SevenNet-l3i5 (machine-learned potential) run on Ni9Al2Ge (P-3m1) finished: volume = 11 Å³ per atom
LAK run on Na4MoWO8 (F-43m) finished: volume = 13 Å³ per atom
r²SCAN run on MgCd3O4 (Amm2) finished: volume = 16 Å³ per atom
DFT-LDA run on NiSn (Pnma) finished: volume = 16 Å³ per atom; vs experiment: NiSn (P63/mmc): volume = 18.18 Å³/atom (diffraction)
r²SCAN run on NiAs-type SnCu finished: volume = 19 Å³ per atom; vs experiment: volume = 19.33 Å³/atom (diffraction)
r²SCAN run on HfZrSi2SeS (Imm2) finished: volume = 18 Å³ per atom
GGA-PBEsol run on In2Ga3P2As3 (Cm) finished: volume = 24 Å³ per atom
PET-OMat-S (machine-learned potential) run on MgCd2ZnS4 (I-4) finished: volume = 24 Å³ per atom
r²SCAN run on Ti2CN (R-3m) finished: volume = 10 Å³ per atom
GGA-PBEsol run on GaAl3As4 (Amm2) finished: volume = 23 Å³ per atom
DFT-LDA run on Sn2Ge3CSi4 (Cm) finished: volume = 21 Å³ per atom
GGA-PBE run on HfWCo2Si2 (Pmc21) finished: volume = 13 Å³ per atom
GGA-PBEsol run on YScIn2N4 (C2/m) finished: volume = 13 Å³ per atom
MACE-MPA-0+D3(BJ) (machine-learned potential) run on MoSSe (Cm) finished: volume = 19 Å³ per atom
DFT-LDA run on AlBN2 (Cm) finished: volume = 8 Å³ per atom
MACE-MPA-0 (machine-learned potential) run on wurtzite AlSb finished: volume = 30 Å³ per atom; vs experiment: AlSb (F-43m): volume = 28.86 Å³/atom (diffraction)
PET-MAD-S 1.6 (machine-learned potential) run on In4P3As (Cm) finished: volume = 26 Å³ per atom
r²SCAN run on LaYO3 (C2/m) finished: volume = 15 Å³ per atom
GGA-PBE run on SnSi2Ge3 (P3m1) finished: volume = 25 Å³ per atom
r²SCAN+rVV10 run on Sn3Si2Ge11 (Pm) finished: volume = 25 Å³ per atom
SevenNet-l3i5 (machine-learned potential) run on YNi4B (P6/mmm) finished: volume = 12 Å³ per atom
MACE-MPA-0 (machine-learned potential) run on Cu2O (Pn-3m) finished: volume = 13 Å³ per atom; vs experiment: volume = 12.96 Å³/atom (diffraction)
SevenNet-0 (machine-learned potential) run on In2O3 (C2/m) finished: volume = 14 Å³ per atom; vs experiment: In2O3 (R-3c): volume = 12.61 Å³/atom (diffraction)
GGA-PBE run on CoAgSn2 (Pmn21) finished: volume = 20 Å³ per atom